First-principles data

Compound  Space group  Theory  Estimated Stokes shift of the Ce³⁺ emission [eV]  Estimated spectral width of each of the two luminescence bands of trivalent cerium at room temperature [meV]
Na2TlGdCl6  R-3  an estimate of Ce³⁺'s light (r2SCAN+U ΔSCF and a learned potential's force constants)  0.14  147
LaMg2PN4  I-42m  an estimate of Ce³⁺'s light (PBEsol ΔSCF and a learned potential's force constants)  0.20  187
Sr2Hf7O16  R-3  an estimate of Ce³⁺'s light (r2SCAN+U ΔSCF and a learned potential's force constants)  0.19  178
weberite-type La3TaO7  -  an estimate of Ce³⁺'s light (PBEsol ΔSCF and a learned potential's force constants)  0.57  318
K2TlGdI6  C2  an estimate of Ce³⁺'s light (PBEsol ΔSCF and a learned potential's force constants)  0.14  145
KLuZnSe3  Cmcm  an estimate of Ce³⁺'s light (r2SCAN+U ΔSCF and a learned potential's force constants)  0.11  126
CaAlF5  P21/c  an estimate of Ce³⁺'s light (r2SCAN+U ΔSCF and a learned potential's force constants)  0.20  181
tricalcium aluminate  I4/mmm  an estimate of Ce³⁺'s light (r2SCAN+U ΔSCF and a learned potential's force constants)  0.25  221
Gd(OH)2Cl  P21/m  an estimate of Ce³⁺'s light (r2SCAN+U ΔSCF and a learned potential's force constants)  0.82  360
Lu4Hf3O12  P-1  an estimate of Ce³⁺'s light (r2SCAN+U ΔSCF and a learned potential's force constants)  0.29  235
calcium hydroxide-II  -  an estimate of Ce³⁺'s light (r2SCAN+U ΔSCF and a learned potential's force constants)  0.36  257
CaAl2Se2S2  Fddd  an estimate of Ce³⁺'s light (r2SCAN+U ΔSCF and a learned potential's force constants)  0.08  111
α-BaZr(PO4)2  C2/m  an estimate of Ce³⁺'s light (PBEsol ΔSCF and a learned potential's force constants)  0.14  149
sanbornite (barium disilicate)  -  an estimate of Ce³⁺'s light (PBEsol ΔSCF and a learned potential's force constants)  0.22  188
SrSiTeO6  P312  an estimate of Ce³⁺'s light (r2SCAN+U ΔSCF and a learned potential's force constants)  0.22  209
Gd3Sc5O12  Ia-3d  an estimate of Ce³⁺'s light (PBEsol ΔSCF and a learned potential's force constants)  0.22  198